compound; space group; functional; result; experimental value
Mn3(CO3)F5; P-62m; r2SCAN+U; net magnetization 0.00 Bohr magnetons per atom; -
AlPtSi; F4̄3m; DFT (r2SCAN); volume 16.2 Å^3/atom; -
KPO₃ (potassium metaphosphate); P2₁/c; DFT (r2SCAN); enthalpy of formation -2.45 eV/atom; KPO3 (monoclinic, P21/c): formation enthalpy = -1246 kJ/mol
tetragonal silver mercury iodide; -; hybrid DFT (HSE06); theoretical energy band gap 2.22 eV; Ag2HgI4 (I-4): band gap = 2.45 eV (nanostructure, diffuse reflectance)
Pd₂MnMgTe₂; P4̄m2; DFT (r2SCAN); enthalpy of formation -0.60 eV/atom; -
Ca₂RuO₄ (dicalcium ruthenate); Cmce; DFT (r2SCAN); "mass density 4.68 g cm⁻³; decomposition energy ΔE_d (compound minus competing phases) 29 meV per atom; cohesive energy 5.49 eV/atom; density of states at the Fermi energy 0.18 per eV per atom"; -
La₂O₃Te; Immm; r2SCAN+rVV10; theoretical energy band gap 0.10 eV; -
NbNS₄; P1̄; vdW-DF-cx; net magnetization 0.00 Bohr magnetons per atom; -
Co₃Mg₂O₈; P1̄; r2SCAN+U; volume 9.7 Å^3/atom; -
Cs₂MoO₄ (caesium molybdate); Fddd; hybrid DFT (HSE06); volume 25.5 Å^3/atom; Cs2MoO4 (Pnma): volume = 23.15 Å³/atom (diffraction)
LuNi2Ge2; I4/mmm; DFT (PBE); "mass density 9.16 g cm⁻³; decomposition energy ΔE_d (compound minus competing phases) -30 meV per atom; cohesive energy 4.85 eV/atom; density of states at the Fermi energy 0.64 per eV per atom"; -
NaB2F7; P21; DFT (r2SCAN); volume 14.6 Å^3/atom; -
β-magnesium arsenide; P3̄m1; r2SCAN+rVV10; net magnetization 0.00 Bohr magnetons per atom; -
CrMnNaF₆; R3; DFT (PBE); "maximum magnetic moment on an individual atom 4.11 μB; μ_0M_s 0.75 T; ferromagnetic stabilization energy relative to the lowest competing magnetic order 8 meV per magnetic atom"; CrMnNaF6 (phase not stated): saturation moment per atom = 0.67 μB (4.2 K)
AlNi₆Ti; P4/mmm; DFT (r2SCAN); volume 11.2 Å^3/atom; -
MAB phase Mn2AlB2; Cmmm; DFT (r2SCAN); "shear modulus G 140 GPa; elastic modulus 313 GPa"; shear modulus = 102 GPa (with 9 to 12 vol% of impurity phases, at 300 K, by resonant ultrasound spectroscopy, on a polycrystal), Young's modulus = 243 GPa (with 9 to 12 vol% of impurity phases, at 300 K, by resonant ultrasound spectroscopy, on a polycrystal)